Task: estimate the HSE06 result for Al2Y4O (space group I4/mmm).
Answer: calculated band gap 0.00 eV

Q: What does HSE06 give for Li2MgSi (space group P-43m)?
A: The calculated band gap is 0.51 eV.

Task: estimate the HSE06 result for Sn2Te3 (space group R-3m).
Answer: calculated band gap 0.00 eV

Task: estimate the HSE06 result for CuSbS (space group Pnma).
Answer: calculated band gap 0.71 eV

Task: estimate the r2SCAN result for HgCu2SiTe3Se (space group Cm).
Answer: calculated band gap 0.14 eV

Q: What does r2SCAN+U give for NiKSbO4 (space group Cm)?
A: The calculated band gap is 2.27 eV.

Task: estimate the HSE06 result for MoCa2O5 (space group P1).
Answer: calculated band gap 3.48 eV

Q: What does HSE06 give for K2SbF5 (space group Cmcm)?
A: The calculated band gap is 6.08 eV.

Q: What does HSE06+D3 give for TmTlTe2 (space group R-3m) (remark: 4f levels left out)?
A: The calculated band gap is 0.72 eV.

Task: estimate the HSE06 result for InGd3O6 (space group R-3).
Answer: calculated band gap 4.98 eV

Q: What does HSE06 give for BiIrZr (space group F-43m)?
A: The calculated band gap is 0.91 eV.

Q: What does r2SCAN give for Ba2MgB6O12 (space group R-3)?
A: The calculated band gap is 6.10 eV.
As measured, it has an optical gap of 6.97 eV (single crystal, UV transmission cut-off).

Q: What does HSE06 give for SiAs4Se8 (space group F-43m)?
A: The calculated band gap is 1.03 eV.

Q: What does GW (G0W0 from r2SCAN) give for SnPbS2 (space group Pmc2_1) (start: r²SCAN)?
A: The calculated band gap is 1.37 eV.
Experimentally, SnPbS2 (Pnma) has an optical gap of 1.05 eV.

Q: What does r2SCAN give for double perovskite lanthanum magnesium titanate?
A: The calculated band gap is 3.68 eV.

Task: estimate the HSE06 result for RuCuO4 (space group Pnc2).
Answer: calculated band gap 1.14 eV

Q: What does r2SCAN give for La3SbTe2 (space group Immm)?
A: The calculated band gap is 0.00 eV.

Task: estimate the HSE06 result for Sc2La2SrO7 (space group I4/mmm).
Answer: calculated band gap 4.99 eV

Q: What does HSE06 give for alpha-aluminum oxide (space group R-3c)?
A: The calculated band gap is 8.10 eV.
Experimentally, it has an optical gap of 8.8 eV (corundum (alpha), 300 K, optical spectroscopy).

Q: What does HSE06 give for Ga2TeSe2 (space group I41md)?
A: The calculated band gap is 2.60 eV.

Task: estimate the vdW-DF-cx result for Ge2As2Se5 (space group P-3m1).
Answer: calculated band gap 0.31 eV

Q: What does HSE06 give for SmHO (space group P4/nmm) (remark: 4f levels left out)?
A: The calculated band gap is 3.01 eV.

Q: What does HSE06 give for VWO4 (space group Pbcn)?
A: The calculated band gap is 1.23 eV.

Task: estimate the r2SCAN result for InLaSr (space group Pnma) (non-spin-polarized).
Answer: calculated band gap 0.00 eV